Calculated properties

According to DFT-r2SCAN, RbAu2As (I41/amd, No. 141) has a magnetic moment of 0.00 Bohr magnetons per atom.
According to DFT-PBE, VSn2 (Fddd) has a theoretical density of 7.78 g/cm³, a decomposition energy ΔEd (compound minus competing phases) of -20 meV atom⁻¹, a cohesion energy of 3.96 eV atom⁻¹ and a Fermi-level density of states of 0.73 per eV per atom.
At the r²SCAN+rVV10 level, KBaBiCl6 (P-31c, No. 163) shows a formation energy from the elements of -2.02 eV atom⁻¹.
According to r²SCAN+U, Na2CoCl4 (Fd-3m, No. 227) has a maximum on-site magnetic moment of 2.62 Bohr magnetons, a spontaneous magnetization of 0.00 T and a lowest energy among non-FM spin configurations, referenced to FM of -1 meV per magnetic atom.
At the DFT-PBE level, KVTe2 (P-3m1, No. 164) shows a formation energy from the elements of -0.58 eV atom⁻¹.
According to DFT-r2SCAN, AlHTe (Fdd2, No. 43) has a formation energy from the elements of -0.25 eV atom⁻¹.
At the DFT-HSE06 level, CsBeSF (P-6m2) shows a formation energy from the elements of -2.02 eV atom⁻¹.
At the DFT-HSE06 level, KLiS2O7 (P1, No. 1) shows a calculated electronic band gap of 7.15 eV.
According to DFT-r2SCAN, RbBaGdH6 (P-6, No. 174) has a theoretical density of 4.52 g/cm³, a decomposition energy ΔEd (compound minus competing phases) of 17 meV atom⁻¹ and a cohesion energy of 2.86 eV atom⁻¹.
According to DD-RSH-CAM with spin-orbit coupling, (NH4)2(I2)I2 (C2/m, No. 12) has a calculated electronic band gap of 3.45 eV.
At the RPBE level, Ca(BH4)2 (P3121, No. 152) (compare: structure) shows a V0 (RPBE) of 15.83 A^3/atom and an energy of formation E_f at the RPBE level of -0.325 eV atom⁻¹.
At the r²SCAN+rVV10 level, LiAu3S2 (Pccm, No. 49) shows a calculated direct band gap of 2.13 eV.
According to DFT-r2SCAN, CsKFe2O4 (P2221) has an average volume per atom of 17.1 A^3/atom.
At the DFT-PBEsol level, FeAl3 (P63/mmc, No. 194) shows a magnetic moment of 0.00 Bohr magnetons per atom.
At the DFT-PBE level, Ni2Ga3Sb2 (R-3m, No. 166) shows a formation energy from the elements of -0.21 eV atom⁻¹.
At the DFT-r2SCAN level, SiNH (Pca21, No. 29) shows an average volume per atom of 11.8 A^3/atom.
At the r²SCAN+U level, Ra2TiReO6 (P-3m1) shows a magnetic moment of 0.00 Bohr magnetons per atom.
According to r²SCAN+U, Mn3Fe2F12 (P2/c, No. 13) has a maximum on-site magnetic moment of 4.12 Bohr magnetons, a spontaneous magnetization of 0.28 T and a lowest energy among non-FM spin configurations, referenced to FM of -95 meV per magnetic atom.
At the DFT-PBE level, LiRuGa2 (Fm-3m, No. 225) shows a formation energy from the elements of -0.33 eV atom⁻¹.
In the lab, FeP2O6 (C2/c) shows a volume of 12.09 Å³/atom (295 K, diffraction). At the r²SCAN+U level, FeP2O6 (I-42m, No. 121) shows an average volume per atom of 19.7 A^3/atom.
At the r²SCAN+U level, FeRhO4 (I41md, No. 109) shows a theoretical density of 6.01 g/cm³, a decomposition energy ΔEd (compound minus competing phases) of 76 meV atom⁻¹ and a Fermi-level density of states of 0.26 per eV per atom.
According to r²SCAN+U+rVV10, Ni4CrCl10 (P-1, No. 2) has a theoretical density of 3.48 g/cm³ and a decomposition energy ΔEd (compound minus competing phases) of 19 meV atom⁻¹.
At the the Hubbard-I limit (on PBEsol, with multiplets scaled as the lanthanides' are) level, Bi2ScU3Te3 (P63/mcm) shows a valence of the f ion in the Hubbard-I limit of 3 and a valence-band-to-f charge-transfer energy in the Hubbard-I approximation of 3.5 eV.
At the DFT-r2SCAN level, Fe2MnSb (Fm-3m, No. 225) shows a theoretical density of 8.45 g/cm³ and a cohesion energy of 3.56 eV atom⁻¹.